HfZrSi$_{2}$O$_{8}$ [I$\bar{4}$m2, No. 119], +3% biaxial strain in the (001) plane
functional: LDA
energy difference ΔE with respect to the unstrained lattice: 22.97 meV atom⁻¹
average in-plane normal stress (+ tensile, − compressive): 10.84 GPa

SiGa [I$\bar{4}$m2, No. 119]
functional: LDA
density of electronic states g(E) within roughly 0.2 eV on either side of the Fermi level: 0.416 states/eV per atom
average v$_{F}$: 11.90 10⁵ m/s

Pd$_{3}$Ni$_{5}$Si$_{8}$ [Cm, No. 8], +3% uniaxial strain along [001]
functional: LDA
cell volume per atom: 12.7 Å^3/atom

CeZn$_{5}$ [P6/mmm, No. 191], +2.4% biaxial strain in the (11-20) plane
functional: RPBE+D3
remark: doubtful
density of electronic states g(E) within roughly 0.2 eV on either side of the Fermi level: 1.157 states/eV per atom
spin polarization ratio near the Fermi energy: 61.21 %

Ni$_{3}$VCrSb$_{4}$ [P6$_{3}$/mmc, No. 194]
functional: PBE
calculated band gap on the k-point mesh, which may exceed the true gap (0 if below 0.1 eV): 0.00 eV

Ga$_{8}$PAs$_{7}$ [Pm, No. 6]
functional: PBEsol
calculated lowest direct bandgap: 0.231 eV

TaNBr [Cmmm, No. 65]
functional: PBEsol
density of electronic states g(E) within roughly 0.2 eV on either side of the Fermi level: 0.449 states/eV per atom

LuEu$_{2}$Ni$_{7}$C$_{2}$ [P6$_{3}$/mmc, No. 194]
functional: PBE+U
net magnetization: 1.18 μB/atom

CdZnS$_{2}$ [P$\bar{4}$m2, No. 115]
functional: PBE
total (electronic + ionic) dielectric constant: 10.0

ZrSi$_{2}$O$_{6}$ [C222, No. 21]
functional: PBEsol
electron band mass: 0.62 m0

spinel ZnCr$_{2}$S$_{4}$ [Fd$\bar{3}$m, No. 227], -1.5% uniaxial strain along [001], other dimensions held
functional: PBE
highest spin magnetic moment among all atomic sites: 2.666 μB
energy difference ΔE with respect to the unstrained lattice: 1.693 meV atom⁻¹
σ (uniaxial, tension positive): -2.021 GPa

WNbSi$_{4}$ [I4$_{1}$/amd, No. 141]
functional: MACE-MPA-0 (machine-learned potential)
bulk modulus: 249 GPa

InN [F$\bar{4}$3m, No. 216], -1% biaxial strain in the (001) plane
functional: PBEsol
cell volume per atom: 15.3 Å^3/atom
expt.: unstrained InN (P63mc): volume = 15.39 Å³/atom (diffraction)

NbW2IrO8 [Cmmm], +2.25% shear strain between [100] and [010]
functional: PBE
average nearest-neighbor distance: 1.990 Å
d$_{min}$(Nb–first shell): 2.044 Å
longest Nb bond length in the first coordination shell: 2.053 Å

GeWO5 [I4mm]
functional: PBE
D$_{calc}$: 4.817 g/cm³
average nearest-neighbor distance: 1.824 Å
lattice constant a: 5.104 Å
unit-cell parameter c: 8.904 Å
avg. NN distance at the Ge site (5 neighbors): 1.830 Å

rocksalt LiBr
functional: PBEsol
total (electronic + ionic) dielectric constant: 12.4
expt.: static permittivity = 13.23 (290 K)